{"formula": "CrW3C2N2", "sg": "P3m1", "xc": "vdW-DF-cx+SOC", "N(E) within ~0.2 eV of EF [states/eV per atom]": 0.350}
{"formula": "FeTi₂N", "sg": "R3̄m", "xc": "r²SCAN+rVV10", "N(E) within ~0.2 eV of EF [states/eV per atom]": 0.518, "avg. Fermi velocity vF [10⁵ m/s]": 2.863, "electron spin polarization in an energy window around EF [%]": 18.26, "highest spin magnetic moment among all atomic sites [μ_B]": 2.271}
{"formula": "CuAgIrCo", "sg": "Pmm2", "xc": "PBEsol", "E_f [eV/atom]": 0.3}
{"formula": "C3H20Cl2N2O5Pt", "sg": "P-1", "case": "at 1.5 GPa", "xc": "r²SCAN+D3(BJ)", "lattice constant a [angstrom]": 6.169, "cell length b [angstrom]": 7.342, "lattice constant c [angstrom]": 12.81, "mass per unit volume [g/cm^3]": 2.635, "average nearest-neighbour interatomic distance [angstrom]": 1.136, "shortest bond length from Pt to its first coordination sphere [angstrom]": 1.996, "experiment": "C3H20Cl2N2O5Pt (P-1): a = 6.197, b = 8.163, c = 12.978 Å (single crystal, 150 K, single-crystal X-ray diffraction, on the paper's own axes)"}